First-principles data

According to MACE-MPA-0 (machine-learned potential), NbRuRhCu (Pmmm) (with the lattice vectors of NbRuNiCu) (remark: without LO-TO splitting) has a highest zone-center phonon frequency of 266 cm-1.

According to LDA, cubic barium disilicide (under biaxial strain of +2% in the (111) plane) (remark: without LO-TO splitting) has a highest zone-center phonon frequency of 366 cm-1. As measured, BaSi2 (orthorhombic, Pnma) has a highest zone-centre phonon of 486 cm⁻¹ (film, Raman microscopy).